Calculated properties

DFT (PBE) predicts that Ru5Co3Ni2 intermetallic (Cmmm, orthorhombic) has a formation enthalpy of 0.16 eV atom⁻¹.
PET-OMAD-S (machine-learned potential) predicts that the mercury beryllium sulfide HgBeS2 (P4/mmm, tetragonal) has an elastic tensor component C44 of 38.75 GPa, a Poisson's ratio ν_H in the Hill approximation of 0.320, a polycrystalline P-wave velocity of 4.605 km/s, a transverse elastic wave velocity in the polycrystal of 2.368 km/s and an elastic Debye temperature θ_D of 307.7 K.
PBE0 predicts that In2PSb (P-4m2, tetragonal) has a calculated minimum direct band gap of 0.939 eV.
r2SCAN meta-GGA gives CdMg3Ge2Si2N8 (P1, triclinic) a hole eff. mass (directional harmonic avg.) of 1.172 m_e.
PBE+U predicts that the sodium barium chromium oxide NaBaCrO3 (Cmce, orthorhombic) has a max. atomic spin moment m_s of 2.970 μ_B.
DFT-LDA gives WC-type MoN (P-6m2, hexagonal) an average DOS within approximately ±0.2 eV of the Fermi level of 0.543 states/eV per atom.
WC predicts that the sodium manganese cobalt arsenide Na2MnCoAs2 (P-4m2, tetragonal) (biaxially strained by +0.8% in the (110) plane) (remark: doubtful) has a calculated E_gap of 0.00 eV.
DFT-LDA gives ZrS2 (P21/c) a calculated E_gap of 0.38 eV. Measurements on ZrS2 (P-3m1) find a band gap of 1.78 eV (single crystal, optical absorption).
DFT-LDA gives MoSSe (P-6m2, hexagonal) a mean atomic volume of 18.1 Å³ per atom.
DFT (PBEsol) predicts that In5AlAs6 (P-4m2) (at 6 GPa) has a hole eff. mass (directional harmonic avg.) of 0.071 m_e.
DFT (PBE) predicts that B2 IrAl (Pm-3m) (at 7.5 GPa) has an average DOS within approximately ±0.2 eV of the Fermi level of 0.261 states/eV per atom and an average band velocity magnitude at E_F of 4.617 10⁵ m/s.
DFT-LDA predicts that InAlAsSb (R3m) has a mean atomic volume of 27.9 Å³ per atom.